formula	space group	system	functional	result	experiment
Dy2Ho2Ir3	I2_13	NM calculation	r2SCAN	ρ_calc 13.35 g/cm³; density of states at the Fermi level 0.428 per eV per atom	-
NbGe	P213	(100) surface	r2SCAN	work function φ 4.08 eV	-
Ag2HgGeSe2S2	C2	Ge on the Se site (Ge_Se)	the study of a defect (r2SCAN+rVV10, against HSE06's band edges)	E_f(defect) at EF = (EV + EC)/2 for the most favorable chemical potentials 1.23 eV	-
CdZn4S5	P3m1	-	HSE06	calculated Eg (direct) 2.58 eV; calculated band gap in the presence of spin-orbit coupling 2.56 eV	CdZn4S5 (alloy, F-43m): band gap 3.25 eV (film, 190 nm, optical absorption)
OsIrAl2	Fm-3m	-	r2SCAN	B0 255 GPa	-
InIrO4	P21/c	-	r2SCAN+rVV10	B0 209 GPa	-
Hf2AlN MAX phase	P6_3/mmc	dilute-limit B incorporation	r2SCAN	enthalpy of solution of B substituting for N -1.27 eV; solution energy of B on the N site at saturation 0.12 eV; relaxation volume of B on the N site 6.1 Å3	-
inverse spinel Zn2SnO4	Imma	-	derived from HSE06, and from the study of doping limits (r2SCAN, against HSE06's band edges)	energy difference between the n-type and p-type doping limits 2.18 eV	-